Computed values

Q: What does GGA-PBEsol give for the (11-20) facet of silver indium sulfide (AgInS₂) (P3m1) (4.1 Å thick)?
A: The surface energy σ is 0.23 J/m^2.

Task: estimate the GGA-PBEsol result for alpha-PbO2-type GeO2 (Pbcn).
Answer: atomic volume 9.2 Å3/atom
As measured, GeO2 (P42/mnm) has a volume of 9.20 Å³/atom (diffraction).

Task: estimate the SCAN result for a neutral S(C) center in Al₂CS (R3m) (supercell of 28 atoms) (remark: doubtful).
Answer: total spin moment per cell 0.222 μB and highest spin moment of any atom 0.004 μB

Q: What does GGA-PBE give for a (10-10)-oriented film of cobalt (Co) (approx. thickness 11 Å, Fe instead of the outermost Co)?
A: The mean distance to the closest neighbouring atom is 2.460 Å, the vertical distance between the top and bottom atoms is 9.247 Å and the minimum distance d_min from a substitution site to any atom in the rest of the slab is 2.457 Å.